{"compound": "hcp Hf", "space_group": "P63/mmc", "system": "neutral H interstitial, 36-atom cell", "method": "vdW-DF-cx", "DOS near EF (about ±0.4 eV) [states/eV per atom]": 0.873}
{"compound": "NiAs-type aluminium arsenide", "space_group": "P6_3/mmc", "system": "(11-20) surface, 9.4 Å slab", "method": "PBEsol", "E_surf [J m⁻²]": 0.89}
{"compound": "BiTaO4", "space_group": "I41/amd", "system": "(110) surface, 7.9 Å film", "method": "PBEsol", "IP [eV]": 7.36}
{"compound": "TaC", "space_group": "F-43m", "method": "PW91", "remark": "doubtful: it includes the strain energy of another functional's geometry", "E_f [eV atom⁻¹]": -0.15, "observed": "TaC (Fm-3m): formation enthalpy = -35 kcal/mol, or -0.759 eV/atom (298 K)"}
{"compound": "Hf2CN", "space_group": "R-3m", "system": "neutral C vacancy, supercell size: 28 atoms, reference: pure elements", "method": "revTPSS", "remark": "doubtful: it includes the strain energy of another functional's geometry", "formation enthalpy [eV]": 2.28}
{"compound": "Cd2In2O5", "space_group": "P-3m1", "system": "2D sheet, 2 monolayers", "method": "HSE06@PBE", "EA [eV]": 7.08}
{"compound": "MgCu2-type CaAl2", "system": "substitutional Pb on the Al site, 1 out of 16", "method": "PBEsol", "DOS near EF (about ±0.4 eV) [states/eV per atom]": 0.490}
{"compound": "NbCrN", "space_group": "P4/nmm", "system": "(100) surface, 7.5 Å film", "method": "vdW-DF-cx", "remark": "doubtful", "spin polarisation in the vicinity of the Fermi level [%]": 17.65, "maximum atom-resolved spin moment [μ_B]": 1.876}
{"compound": "Sn2SSe3", "space_group": "Cm", "system": "2D sheet, 1-layer", "method": "r²SCAN+D3(BJ)", "remark": "doubtful", "EA [eV]": 5.19}
{"compound": "Ti3CN2", "space_group": "I4/mmm", "system": "(001) surface, 6.4 Å slab", "method": "LDA", "electron work function [eV]": 3.29}
{"compound": "WSSe", "space_group": "P-6m2", "system": "neutral S vacancy (site 2 of 2), supercell size: 36 atoms, reference: pure elements", "method": "PET-OMat-S+D3(BJ) (machine-learned potential)", "formation enthalpy [eV]": 3.85}
{"compound": "1T-platinum(IV) selenide", "space_group": "P-3m1", "system": "substitutional S on the Se site, 1 out of 18", "method": "PBE+D3(BJ)", "ΔE_sub [eV]": -0.07}
{"compound": "sodium tantalum oxide (NaTaO3)", "space_group": "R-3", "method": "r2SCAN", "volume per atom [Å³/atom]": 12.8, "observed": "NaTaO3 (Pnma): volume = 11.74 Å³/atom (diffraction)"}
{"compound": "GeSi7", "space_group": "R3", "system": "substitutional Sb on the Ge site, 1 out of 4", "method": "PBEsol", "unit-cell parameter a [angstrom]": 9.445, "c-axis length [angstrom]": 5.751, "average nearest-neighbor distance at the 4-coordinate dopant site [angstrom]": 2.604, "change in average atomic volume [%]": 1.241}
{"compound": "InGa3Se4", "space_group": "P3m1", "system": "neutral Ga vacancy (site 1 of 3), 32-atom cell, from the pure elements", "method": "MACE-MPA-0+D3(BJ) (machine-learned potential)", "formation enthalpy [eV]": 2.41}
{"compound": "InGaNSb", "space_group": "R3m", "method": "PET-MAD-S 1.6 (machine-learned potential)", "bulk modulus B [GPa]": 69}
{"compound": "LiSc3", "space_group": "Pm-3m", "method": "PET-OMat-S (machine-learned potential)", "volume per atom [Å³/atom]": 23.4}
{"compound": "WMoN2", "space_group": "P3m1", "system": "neutral N vacancy (site 2 of 4), 32-atom cell", "method": "r2SCAN", "DOS near EF (about ±0.4 eV) [states/eV per atom]": 0.380}
{"compound": "Ge3Si5", "space_group": "Amm2", "system": "neutral Ge vacancy (site 1 of 2), +4.5% biaxial strain in the (001) plane, 32-atom supercell", "method": "LDA", "calculated ε(lowest unoccupied) − ε(highest occupied) [eV]": 0.000}
{"compound": "BCT-zinc(II) oxide", "system": "substitutional Ag on the Zn site, 1 out of 16", "method": "PBEsol", "calculated maximum gap around the Fermi energy [eV]": 0.381, "calculated ε(lowest unoccupied) − ε(highest occupied) [eV]": 0.000, "observed": "undoped ZnO (P63mc): band gap = 3.2 eV (bulk)"}
{"compound": "Mg3La3TlGa2", "space_group": "P-6", "method": "PBEsol", "remark": "doubtful: it includes the strain energy of another functional's geometry", "E_f [eV atom⁻¹]": -0.46}
{"compound": "coesite (SiO2)", "space_group": "C2/c", "system": "neutral O vacancy (site 3 of 5), 24-atom cell, O-rich", "method": "PBEsol", "formation enthalpy [eV]": 6.07}
{"compound": "Hf2Ta3CN4", "space_group": "Cm", "method": "PBE", "E_f [eV atom⁻¹]": -1.30}
{"compound": "LuNi4As2", "space_group": "P42/mnm", "system": "(001) surface, 7.4 Å film", "method": "PBEsol", "E_surf [J m⁻²]": 1.82}
{"compound": "Sn3PtSe8", "space_group": "C2/m", "system": "sheet, 2 layers", "method": "HSE06@PBE", "EA [eV]": 4.86}
{"compound": "PbGe", "space_group": "F-43m", "system": "(110) surface, 11.4 Å film", "method": "MACE-MPA-0 (machine-learned potential)", "E_surf [J m⁻²]": 0.41}
{"compound": "In2Al2PAs3", "space_group": "R3m", "system": "neutral In vacancy (next to 1 As and 3 P), 32-atom cell, from the pure elements", "method": "PET-OMat-S (machine-learned potential)", "formation enthalpy [eV]": 3.73}
{"compound": "Hf2Ti2NbN5", "space_group": "Imm2", "system": "neutral N vacancy (site 5 of 5), 50-atom cell", "method": "PBEsol", "DOS near EF (about ±0.4 eV) [states/eV per atom]": 0.398}
{"compound": "potassium niobium oxide (KNbO3)", "space_group": "Amm2", "method": "PBE0", "calculated maximum gap around the Fermi energy [eV]": 4.113, "calculated ε(lowest unoccupied) − ε(highest occupied) [eV]": 4.113}
{"compound": "CuNi3Sn2", "space_group": "Immm", "system": "(001) surface, 12.8 Å film", "method": "PBE", "E_surf [J m⁻²]": 0.80}
{"compound": "Ta3NbO10", "space_group": "P1", "method": "WC", "remark": "doubtful: it includes the strain energy of another functional's geometry", "E_f [eV atom⁻¹]": -3.01}
{"compound": "HfZrS4", "space_group": "C2/m", "method": "r²SCAN+D3(BJ)", "direction-averaged hole mass mh (harmonic mean) [m₀]": 0.789}